| Formula | Symmetry | System | observed | Theory | Remark | Result |
|---|---|---|---|---|---|---|
| Al₂In₃NP₄ | Cm, monoclinic | neutral interstitial In (Inᵢ), 30-atom host supercell | - | r2SCANh | doubtful: a hybrid seldom loses a moment, so this one has probably kept a false state from its start | net spin moment of the cell 0.000 μB; largest spin moment on one atom 0.000 μB |
| WSTe | Cm, monoclinic | neutral missing S atom (v_S) (site 3 of 4), 24-atom host supercell, chemical potentials taken from the elemental phases | - | r2SCAN+rVV10 | - | formation energy 3.6 eV |
| CuAlSe₂ (copper aluminum diselenide) | R3m, rhombohedral | (112̄0)-oriented surface, 7.9 Å thick layer | - | r2SCAN+rVV10 | - | surface energy 0.4 J/m2 |
| Au | Im-3m | - | Au (Fm-3m): volume 16.88 Å³/atom (293 K, diffraction) | WC | - | volume 17 Å³/atom |
| Li₃MnO₄ (lithium manganate(V)) | Pmn2₁, orthorhombic | substitutional F on the O site (F_O) (site 1 of 3), 12.5% F-doped | - | r2SCAN meta-GGA | - | net spin moment of the cell 5 μB; largest spin moment on one atom 2.427 μB |
| LaNa₂SbTe₄ | P2/m, monoclinic | - | - | DFT-LDA | - | hole mass (harmonic mean over directions) 0.279 m_e |
| AgNi₂Co₃ (112̄0) | P6̄m2, hexagonal | 5.1 Å thick layer | - | HSE06 hybrid DFT | doubtful: the cells may be in different spin or electronic states, so their differences needn't come from the stated change | work function 4.2 eV |
| CrSeBr (chromium selenide bromide) | - | substitutional S on the Se site (S_Se) in a sheet, substitution level 1/12 | - | HISS | - | calculated widest gap near the Fermi level 1.817 eV; calculated gap between filled and empty levels 1.817 eV; net spin moment of the cell 36 μB; largest spin moment on one atom 3.108 μB |
| Ni2Nb4S8Te3Se | P1 | - | - | r2SCAN+D3(BJ) | - | energy of mixing from NiNb2S4Se2 and NiNb2S4Te2 in the C2/m structure 0.520 meV/atom |
| Mo₂WTa | P4/mmm, tetragonal | neutral missing Ta atom (v_Ta), 32-atom host supercell, chemical potentials taken from the elemental phases | - | OFR2 | doubtful: it includes the strain energy of another functional's geometry | formation energy 4.9 eV |
| Pt₂TaS₃Se₃ | Cm, monoclinic | free-standing 2D crystal, layer number N = 1 | - | SCAN+rVV10 | - | density of states within about 0.2 eV of the Fermi level 0.339 states/eV per atom |
| Pt₂IrMn | P4/mmm, tetragonal | neutral Mn antisite on the Pt site (Mn_Pt), 32-atom host supercell | - | r2SCAN+rVV10 | - | density of states within about 0.4 eV of the Fermi level 0.736 states/eV per atom; spin polarisation near the Fermi level 5.88 %; net spin moment of the cell 2.962 μB; largest spin moment on one atom 3.964 μB |
| Sr2BiF2 | - | (101) film, about 8 Å thick (on the ordered crystal's own axes), with N for the outermost F | - | DFT (PBEsol) | - | calculated band gap 0.0 eV |
| ZrSnO4 | C2/c | (110) surface, 9.2 Å film | - | r2SCAN meta-GGA | - | ionization potential 6.3 eV |
| MnCuSrGe₂ (100) | I4̄m2, tetragonal | 8.4 Å thick layer | - | DFT (PBEsol) | - | magnetic moment 0.7 μB/atom |
| BaMgBiF | P4/nmm | (100) surface, 11.6 Å film | - | PET-MAD-S 1.6 (machine-learned potential) | - | surface energy 0.7 J/m2 |